Q: What does PBEsol+D3(BJ) give for Ba4As2S in Fd-3m?
A: The mean atomic volume is 40.5 Å^3/atom.

Task: estimate the DFT-PBEsol result for Au1 Sb1 Te1 in C2/c (remark: doubtful: it relaxed to a cell whose proportions differ from the given one's by over 8%).
Answer: mean atomic volume 25.9 Å^3/atom

Q: What does hybrid DFT (HSE06) give for As1 O3 Sc1 in R3m?
A: The mean atomic volume is 14.6 Å^3/atom.

Experimentally, HfNi2Sn (Fm-3m) has a volume of 15.19 Å³/atom (diffraction).
Task: estimate the hybrid DFT (HSE06) result for L21 HfNi2Sn.
Answer: mean atomic volume 15.1 Å^3/atom

Task: estimate the DFT (r2SCAN) result for LaTaSi3 in P63/mmc.
Answer: mean atomic volume 19.4 Å^3/atom

Q: What does MACE-MPA-0 (machine-learned potential) give for CaMg2Cu2 in P-1?
A: The mean atomic volume is 21.8 Å^3/atom.

Task: estimate the PET-MAD-S 1.6 (machine-learned potential) result for ZrInN2 in P4/nmm.
Answer: mean atomic volume 12.5 Å^3/atom

Task: estimate the PET-OMAD-S+D3(BJ) (machine-learned potential) result for Al4 S3 Se1 Te2 in Cm.
Answer: mean atomic volume 24.1 Å^3/atom

Task: estimate the hybrid DFT (HSE06) result for Bi1 Br1 Ca1 S2 in C2/m.
Answer: mean atomic volume 27.8 Å^3/atom

Q: What does LAK give for Co1 Mg4 in Pm-3m?
A: The mean atomic volume is 22.1 Å^3/atom.

Task: estimate the DFT-PBEsol result for Al7 Nb5 Ta1 in R3m.
Answer: mean atomic volume 16.0 Å^3/atom

Q: What does vdW-DF-C09 give for Mn2GeBr6 in C2/m?
A: The mean atomic volume is 26.9 Å^3/atom.

Q: What does DFT-PBEsol give for F6 Sn1 Sr1 in R-3m?
A: The mean atomic volume is 13.7 Å^3/atom.

Experiment gives Ni1 Sc1 (Pm-3m) a volume of 15.94 Å³/atom (diffraction).
Task: estimate the MACE-MPA-0 (machine-learned potential) result for Ni1 Sc1 in Pm-3m.
Answer: mean atomic volume 16.0 Å^3/atom

Task: estimate the DFT (LDA) result for Sr4CuAg3Zn2 in Cm.
Answer: mean atomic volume 24.0 Å^3/atom

Task: estimate the MACE-MPA-0+D3(BJ) (machine-learned potential) result for Cs2MgBr2Cl2 in I4/mmm.
Answer: mean atomic volume 33.3 Å^3/atom

Q: What does r²SCAN+rVV10 give for Mg1 Pb1 Se2 in R3m?
A: The mean atomic volume is 24.6 Å^3/atom.

Q: What does r²SCAN+rVV10 give for Hf1 Mo1 N6 Ti4 in C2/m?
A: The mean atomic volume is 9.9 Å^3/atom.

Task: estimate the DFT-PBEsol result for Ca2 Ge1 Rh1 Sn1 in C2/m.
Answer: mean atomic volume 22.8 Å^3/atom

Q: What does MACE-MPA-0 (machine-learned potential) give for Pt5 Sb1 Sc1 in P4/mmm?
A: The mean atomic volume is 17.7 Å^3/atom.

Q: What does DFT (r2SCAN) give for Bi1 C4 Y8 in C2/m?
A: The mean atomic volume is 22.2 Å^3/atom.

Q: What does PET-OMat-S (machine-learned potential) give for Pd8Cu3 in C2/m?
A: The mean atomic volume is 14.4 Å^3/atom.

Q: What does SevenNet-0+D3(BJ) (machine-learned potential) give for C2N2H5Cl in Cmc21 (remark: doubtful: it relaxed to a cell whose proportions differ from the given one's by over 8%)?
A: The mean atomic volume is 11.9 Å^3/atom.

Task: estimate the r²SCAN+rVV10 result for FeRhPdZn in F-43m.
Answer: mean atomic volume 13.4 Å^3/atom